DFT results

formula & symmetry & case & method & remark & result & observed \\
\hline
ordered Ga$_{0.75}$Al$_{0.25}$N & I$\bar{4}$2m, no. 121 & neutral point defect Al$_{Ga}$ (site 1 of 2), 32-atom supercell & r2SCAN & - & calculated largest eigenvalue gap in the neighborhood of the Fermi level 2.885 eV; calculated HOMO-LUMO gap 2.885 eV & Ga0.75Al0.25N (alloy): optical gap 4.2 eV (film, nanostructure, 10 K, approximate absorption edge, waveguide layer in GaN quantum dot heterostructure, photoluminescence excitation) \\
Hg$_{3}$ZrSe$_{2}$Cl$_{6}$ & P2$_{1}$/c, no. 14 & neutral point defect V$_{Hg}$ (site 2 of 2), 24-atom supercell & r²SCAN50 & - & calculated largest eigenvalue gap in the neighborhood of the Fermi level 4.939 eV; calculated HOMO-LUMO gap 4.939 eV; total magnetization of the cell 2 μB; largest single-site spin moment (m$_{max}$) 0.649 μB & - \\
Cd2HgZn3Se6 & P3m1 & neutral H interstitial, 36-atom cell & r2SCAN & doubtful: the moment doesn't fit the electron count, so bands are partly filled on this k-mesh & calculated largest eigenvalue gap in the neighborhood of the Fermi level 0.417 eV; calculated HOMO-LUMO gap 0.000 eV & - \\
Cu$_{2}$NiSnO$_{4}$ & P2/m, no. 10 & - & HSE06 & - & calculated largest eigenvalue gap in the neighborhood of the Fermi level 1.972 eV; calculated HOMO-LUMO gap 1.972 eV; largest single-site spin moment (m$_{max}$) 1.736 μB & - \\
Cs$_{4}$FeO$_{3}$ & P$\bar{1}$, no. 2 & neutral point defect V$_{O}$ (7-fold site), 32-atom supercell & HSE06 & doubtful: the moment doesn't fit the electron count, so bands are partly filled on this k-mesh & calculated largest eigenvalue gap in the neighborhood of the Fermi level 1.391 eV; calculated HOMO-LUMO gap 0.000 eV; total magnetization of the cell 15 μB; largest single-site spin moment (m$_{max}$) 3.552 μB & - \\
Mg$_{3}$Zn$_{3}$S$_{4}$Se$_{2}$ & Cm, no. 8 & point defect As$_{Se}$ (next to 2 Mg and 2 Zn), 1 in every 6 substituted & PBEsol & - & calculated largest eigenvalue gap in the neighborhood of the Fermi level 1.256 eV; calculated HOMO-LUMO gap 0.240 eV & - \\
wurtzite-stannite copper cadmium germanium sulfide & - & point defect Bi$_{Ge}$, 1 in every 4 substituted & HSE06 & - & calculated largest eigenvalue gap in the neighborhood of the Fermi level 1.380 eV; calculated HOMO-LUMO gap 0.000 eV & undoped Cu2CdGeS4 (orthorhombic wurtzite-like, Pmn21): band gap 2.05 eV (quoted from earlier experiment) \\
ordered Cd$_{0.5}$Zn$_{0.5}$O & Cmmm, no. 65 & point defect Sb$_{Cd}$, 1 in every 8 substituted & HSE06 & - & calculated largest eigenvalue gap in the neighborhood of the Fermi level 1.983 eV; calculated HOMO-LUMO gap 0.000 eV & - \\
InAl4PAs4 & Imm2 & neutral P-on-In antisite, 50-atom cell & r2SCAN & - & calculated largest eigenvalue gap in the neighborhood of the Fermi level 0.886 eV; calculated HOMO-LUMO gap 0.465 eV & - \\
antimonselite (diantimony triselenide) & - & - & HSE06 & - & calculated largest eigenvalue gap in the neighborhood of the Fermi level 1.377 eV; calculated HOMO-LUMO gap 1.377 eV & band gap 1.2 eV (orthorhombic, 0 K, approximate) \\
Ba2SrSb2 & P-3m1 & - & HSE06 & - & calculated largest eigenvalue gap in the neighborhood of the Fermi level 0.786 eV; calculated HOMO-LUMO gap 0.786 eV & - \\
PbPdF$_{4}$ & I4/mcm, no. 140 & - & DSH & - & calculated largest eigenvalue gap in the neighborhood of the Fermi level 5.497 eV; calculated HOMO-LUMO gap 5.497 eV & - \\